Computed values

formula	space group	system	functional	remark	E_f [eV atom⁻¹]	experiment
Zr3Te	Pm-3m	-	optB88-vdW	doubtful: it includes the strain energy of another functional's geometry	-0.28	-
MoRu4Sc3	P4/mmm	-	HSE06	-	-0.56	-
HfNbCN	Pmma	-	OFR2	-	-1.17	-
BP	P-6m2	-	TM	-	0.81	BP (F-43m): formation enthalpy = -115.5 kJ/mol (298 K, fluorine combustion calorimetry)
Ca4TeSF4	C2/m	-	MS1	doubtful: it includes the strain energy of another functional's geometry	-3.09	-
Zr2Ru3IrSi3	Amm2	-	MACE-MPA-0 (machine-learned potential)	-	-0.82	-
AuC2Nb4Zn	P-6m2	-	HSE06	doubtful: it includes the strain energy of another functional's geometry	-0.50	-
Rb2BaMgSb2	P-4m2	-	r2SCAN	-	-0.74	-
AsCTa2	R3m	-	r2SCAN	-	-0.63	-
Bi2CdK2Rb2	R-3m	-	r2SCAN	-	-0.49	-
BaRaSe2	Pmmn	2 + 2 superlattice	PBEsol	-	-1.99	-
HfP2V3	I4mm	-	HSE06	-	-1.02	-
BaS2Se2Y2	Cccm	-	LAK	doubtful: it includes the strain energy of another functional's geometry	-2.12	-
In2MgSe4	I-4	-	r²SCAN+D3(BJ)	doubtful: it includes the strain energy of another functional's geometry	-0.92	-
Ti5VC3	P31m	-	PET-OMAD-S (machine-learned potential)	-	-0.67	-
AlSe	R3m	-	HSE06+D3(BJ)	-	-0.79	-
LuAu2In	Fm-3m	-	r2SCAN	-	-0.73	-
CrMgO6Te	P312	-	PBEsol	-	-1.73	-
Au6LiPd	I4/mmm	-	WC	doubtful: it includes the strain energy of another functional's geometry	-0.17	-
AlCoNiTi	F-43m	-	HSE06	doubtful: a missing or small moment may come from starting with too little spin, or none	-0.46	-
AlB2	P6/mmm	-	LDA	doubtful: it includes the strain energy of another functional's geometry	-0.08	formation enthalpy = -0.231 eV/atom (298 K)
CFeMgNi2	P4/mmm	-	r2SCAN	doubtful	-0.03	-
AgSnSrZn2	Imm2	-	r2SCAN	-	-0.29	-
HfTiMoNi	P4mm	-	HSE06	-	-0.21	-